Task: estimate the r2SCAN+rVV10 shifted to the HSE06 gap result for diamminecadmium chloride in C2/m, #12.
Answer: refractive index at long wavelengths 1.69, electronic permittivity 2.87, refractive index at 589 nm 1.72, birefringence at long wavelengths 0.054, birefringence at 589 nm 0.057 and Abbe number 46
Experiment gives Cd(NH3)2Cl2 (Cmm2) a refractive index of 1.705 (at 589 nm, greatest principal value, grain immersion in white light).

Q: What does r2SCAN+U shifted to the HSE06 gap give for CaMn(SeO4)2 in R-3, #148?
A: The refractive index at long wavelengths is 1.82, the electronic permittivity is 3.31, the refractive index at 589 nm is 1.85, the birefringence at long wavelengths is 0.039, the birefringence at 589 nm is 0.042 and the Abbe number is 44.

Q: What does r2SCAN shifted to the HSE06 gap give for Y2TeO6 in P21/c, #14?
A: The refractive index at long wavelengths is 1.85, the electronic permittivity is 3.41, the refractive index at 589 nm is 1.87, the birefringence at long wavelengths is 0.049, the birefringence at 589 nm is 0.051 and the Abbe number is 50.

Task: estimate the r2SCAN+rVV10 shifted to the HSE06 gap result for cesium dibromoiodide in R-3m, #166.
Answer: refractive index at long wavelengths 1.72, electronic permittivity 2.95, refractive index at 589 nm 1.80, birefringence at long wavelengths 0.604, birefringence at 589 nm 0.749 and onset of direct absorption at 1 per μm 3.49 eV

Task: estimate the r2SCAN+rVV10 shifted to the HSE06 gap result for SrAu2SiTe4 in I222.
Answer: refractive index at long wavelengths 3.08, electronic permittivity 9.48, refractive index at 589 nm 3.67, birefringence at long wavelengths 0.427, birefringence at 589 nm 0.813 and onset of direct absorption at 1 per μm 1.62 eV

Task: estimate the r2SCAN shifted to the HSE06 gap result for RhAsS in Pca21.
Answer: refractive index at long wavelengths 3.82, electronic permittivity 14.6, refractive index at 589 nm 4.63, birefringence at long wavelengths 0.008, birefringence at 589 nm 0.047 and onset of direct absorption at 1 per μm 2.31 eV

Q: What does r2SCAN+U shifted to the HSE06 gap give for titanium(III) phosphate in Pnma, #62?
A: The refractive index at long wavelengths is 1.78, the electronic permittivity is 3.18, the refractive index at 589 nm is 1.82, the birefringence at long wavelengths is 0.088, the birefringence at 589 nm is 0.095 and the Abbe number is 22.

Q: What does r2SCAN shifted to the HSE06 gap give for SrIn2N2 in P63/mmc, #194?
A: The refractive index at long wavelengths is 2.80, the electronic permittivity is 7.85, the refractive index at 589 nm is 3.01, the birefringence at long wavelengths is 0.269, the birefringence at 589 nm is 0.036 and the onset of direct absorption at 1 per μm is 1.15 eV.

Q: What does r2SCAN+rVV10 shifted to the HSE06 gap give for MgZnSe2 in P3m1?
A: The refractive index at long wavelengths is 2.27, the electronic permittivity is 5.16, the refractive index at 589 nm is 2.39, the birefringence at long wavelengths is 0.006, the birefringence at 589 nm is 0.019 and the Abbe number is 12.

Task: estimate the r2SCAN shifted to the HSE06 gap result for ordered Rb0.5K0.5GaH4 in R-3, #148.
Answer: refractive index at long wavelengths 1.61, electronic permittivity 2.58, refractive index at 589 nm 1.63, birefringence at long wavelengths 0.005, birefringence at 589 nm 0.005 and Abbe number 32

Task: estimate the r2SCAN+rVV10 shifted to the HSE06 gap result for LiTlPaCl6 in P-31c, #163.
Answer: refractive index at long wavelengths 1.73, electronic permittivity 2.98, refractive index at 589 nm 1.75, birefringence at long wavelengths 0.000, birefringence at 589 nm 0.001 and Abbe number 40

Q: What does r2SCAN+U shifted to the HSE06 gap give for Mn5Cr3O16 in Cm, #8?
A: The refractive index at long wavelengths is 2.55, the electronic permittivity is 6.52, the refractive index at 589 nm is 2.79, the birefringence at long wavelengths is 0.174, the birefringence at 589 nm is 0.251 and the onset of direct absorption at 1 per μm is 2.36 eV.